Calculated properties

[PET-OMat-S (machine-learned potential)] Ni3Cu3Sn2 in Pm, #6: lowest zone-center optical phonon frequency (negative if imaginary) = 84.54 1/cm
[GGA-PBEsol] Pb8SSe3Te4 in C2/m, #12: enthalpy of formation = -0.45 eV atom⁻¹
[PET-OMat-S (machine-learned potential)] ZrTiNb2Si4 in Pmm2, #25: average volume per atom = 16.3 Å^3/atom
[DFT-LDA] Pb3ZrTi2O9 in P4mm, +1% uniaxial strain along [001], other dimensions held: hole eff. mass (directional harmonic avg.) = 0.484 mₑ
[r²SCAN] In3Al3P2Sb4 in P3m1, #156, with the lattice vectors of In3Al3As2Sb4: average nearest-neighbor distance ⟨d_NN⟩ = 2.599 Å, P-site bond length averaged over the 4 nearest neighbours = 2.592 Å
[rev-vdW-DF2] Ge2BiSbS5 in R3m, #160, uniaxial strain ε = +0.8% along [0001]: average lateral strain = -0.155 %
[PET-OMAD-S (machine-learned potential)] Hf2MoN3 in P-3m1, #164: average volume per atom = 10.9 Å^3/atom
[DFT-LDA] SrMg4Ti in P-6m2, #187 (remark: doubtful): DOS near E_F (about ±0.4 eV) = 0.943 states/eV per atom, largest local magnetic moment (spin contribution) = 0.713 μB
[AM05] HfRu5N6 in P-6m2, #187: DOS near E_F (about ±0.4 eV) = 0.476 states/eV per atom
[DFT-LDA] In2S3 in R-3m, -0.75% biaxial strain in the (0001) plane: lowest zone-center optical phonon frequency (negative if imaginary) = -78.71 1/cm
[PET-MAD-S 1.6 (machine-learned potential)] NiCu2Al in F-43m, at 6 GPa (remark: without LO-TO splitting): highest optical phonon frequency at Γ = 339 1/cm
[HSE06@PBE] ruthenium tetraoxide in C2/c, #15, under an applied pressure of 2 GPa: computed lowest direct band-gap energy E_dir = 3.661 eV
[WC] L12 MgAg3, +1.5% biaxial strain parallel to (001), zero out-of-plane strain: computed band gap E_g = 0.00 eV
[PET-OMat-S (machine-learned potential)] LiC in Immm, #71, (010) biaxial strain, ε = +3%: average volume per atom = 12.4 Å^3/atom; vs experiment: unstrained LiC (Immm): volume 11.99 Å³/atom (diffraction)
[WC] Ba2ZrTiO6 in Fm-3m: computed lowest direct band-gap energy E_dir = 2.260 eV
[PET-OMat-S (machine-learned potential)] Cu2CdTiTe4 in I-42m, #121: average volume per atom = 29.5 Å^3/atom
[Stillinger-Weber (force field)] zincblende zinc monosulfide in F-43m, #216, +2% uniaxial deformation along [111], cell otherwise fixed: energy difference ΔE with respect to the unstrained lattice = 2.470 meV atom⁻¹, longitudinal stress in uniaxial tension (+) or compression (−) = 1.983 GPa
[GGA-PBE] LiAl3 in I4/mmm, #139: ρ = 2.227 g/cm3, average nearest-neighbor distance ⟨d_NN⟩ = 2.851 Å, a-axis length = 4.032 Å, unit-cell parameter c = 8.063 Å, Li-site bond length averaged over the 12 nearest neighbours = 2.851 Å
[PBE+D3(BJ)] In2AlGaN4 in P3m1 (remark: doubtful: it includes the strain energy of another functional's geometry): enthalpy of formation = -0.38 eV atom⁻¹
[r²SCAN] NiFe in R-3m: DOS near E_F (about ±0.2 eV) = 0.915 states/eV per atom, Fermi velocity averaged over the Fermi surface = 3.687 10⁵ m/s, spin polarization near E_F = -69.71 %, largest local magnetic moment (spin contribution) = 2.886 μB; vs experiment: Fe0.5Ni0.5 (alloy, Fm-3m): ordered moment 2.54 μB (single crystal, for Fe, 300 K, disordered, neutron scattering)
[GGA-PBEsol] HfNbNO3 in P2_1, #4, (001) biaxial strain, ε = -1.5%: average volume per atom = 10.8 Å^3/atom
[DFT-LDA] Hf3ZrSe8 in P-1, #2 (remark: doubtful: it includes the strain energy of another functional's geometry): energy relative to the C2/m ordering = 0.051 meV atom⁻¹
[PET-OMat-S (machine-learned potential)] InBP2 in P-4m2, #115: compression modulus = 92 GPa
[GGA-PBE] silicon(IV) oxide in P6_322, #182, +2.4% biaxial strain parallel to (10-10), zero out-of-plane strain: energy difference ΔE with respect to the unstrained lattice = 10.39 meV atom⁻¹, mean biaxial stress (tension positive) = 4.192 GPa